Computed values

With vdW-DF2, we obtain for Sc2Pt11AuIn2 [I4/mmm] a theoretical electronic band gap of 0.00 eV.
Calculations on the (010) facet of LaSbP2 [Cm, #8] (thickness t = 4.0 Å) with DFT-PBEsol yield an IP of 5.39 eV.
With AM05, we obtain for a neutral gallium vacancy (site 4 of 5) in Ga5BAs6 [Cm, #8] (72-atom supercell, referenced to the pure elements) (remark: doubtful: it includes the strain energy of another functional's geometry) a defect formation energy of 2.53 eV.
With PET-OMat-S+D3(BJ) (machine-learned potential), we obtain for Cs2TiClBr5 [I4mm, #107] (remark: without LO-TO splitting) a highest optical phonon frequency at Γ of 306 1/cm.
With DFT-HSE06, we obtain for Li5HF4 [R-3m, #166] a theoretical max. energy gap near E_F of 6.476 eV and a theoretical energy gap between occupied and unoccupied states of 6.476 eV.
With PBEsol+D3(BJ), we obtain for a tin dopant on an arsenic site in ordered Mg0.5Hg0.5SiAs2 [I-4, #82] (1-in-20 replacement) a theoretical max. energy gap near E_F of 0.271 eV and a theoretical energy gap between occupied and unoccupied states of 0.000 eV.
Calculations on neutral platinum on the aluminum site in Sr3Pt4Al4 [I-42m, #121] (33-site supercell) with DFT-HSE06 yield an electronic DOS in a window of about ±0.4 eV centered on the Fermi energy of 0.356 states/eV per atom.
Calculations on Ba2Sr3Nb4O15 [P3m1, #156] with DFT-HSE06 yield an enthalpy of formation of -3.08 eV/atom.
Calculations on Sc6Te3SeS2 [C2/m, #12] with PET-OMat-S (machine-learned potential) (remark: without LO-TO splitting) yield a highest optical phonon frequency at Γ of 331 1/cm.
With EV93, we obtain for a neutral argon interstitial in ScZr4Se8 [R-3m, #166] (26-site supercell) an electronic DOS in a window of about ±0.4 eV centered on the Fermi energy of 0.422 states/eV per atom.
With TASK, we obtain for RbSnCl3 [R-3] a theoretical max. energy gap near E_F of 5.508 eV and a theoretical energy gap between occupied and unoccupied states of 5.508 eV.
With DFT-r2SCAN, we obtain for Sc3ZnGa2 [P-3m1, #164] an electronic DOS in a window of about ±0.4 eV centered on the Fermi energy of 0.525 states/eV per atom.
Calculations on Br substituting for O (site 3 of 3) in β-Li3PO4 [Pmn21] (1 in 16) with AM05 yield a theoretical max. energy gap near E_F of 2.922 eV and a theoretical energy gap between occupied and unoccupied states of 0.514 eV. Experiment gives undoped Li3PO4 (Pnma) an optical gap of 8.37 eV (single crystal, 78 K, optical absorption edge at K = 100 cm-1).
Calculations on the (010) facet of ordered In0.8Ga0.2P0.8Sb0.2 [Imm2, #44] (thickness t = 4.2 Å) with TM yield a theoretical electronic band gap of 0.69 eV.
With DFT-HSE06, we obtain for a neutral scandium vacancy in ScIrRh6 [Fm-3m, #225] (32-atom supercell, referenced to the pure elements) (remark: doubtful: it includes the strain energy of another functional's geometry) a defect formation energy of 4.71 eV.
Calculations on MgRh3In2 [P4/mmm, #123] with PET-MAD-S 1.6 (machine-learned potential) yield an atomic volume of 15.9 Å3/atom.
Calculations on ordered Zr2Al0.75In0.25 [Imm2, #44] with MACE-MPA-0 (machine-learned potential) yield an atomic volume of 20.9 Å3/atom.
Calculations on a 2D sheet of InGeTe3 [P-31m, #162] (1-layer-thick film) with HSE06+D3(BJ) yield a theoretical electronic band gap of 1.59 eV.
Calculations on ordered Zr0.75Ti0.25As [P3m1, #156] with DFT-PBEsol (remark: without LO-TO splitting) yield a highest optical phonon frequency at Γ of 288 1/cm.
Calculations on neutral gold on the strontium site in SrAuF4 [I4/mcm, #140] (24-atom supercell, referenced to the pure elements) with vdW-DF3-opt1 (remark: doubtful: it includes the strain energy of another functional's geometry) yield a defect formation energy of 9.99 eV.
Calculations on the (010) facet of YTaN2O [Pmc2_1, #26] (thickness t = 6.1 Å) with HISS+SOC yield an IP of 6.23 eV.
Calculations on the (100) facet of BaTiO3 [C2/m, #12] (thickness t = 12.9 Å) with optPBE-vdW yield an IP of 5.21 eV.
With DFT-HSE06, we obtain for the (010) facet of CuSbSe [Pnma, #62] (thickness t = 6.1 Å) a theoretical E_g (direct) of 1.165 eV.
Calculations on LaCrCl2F4 [I4/mmm, #139] with DFT-r2SCAN (remark: doubtful) yield an effective mass of electrons of 0.99 mₑ.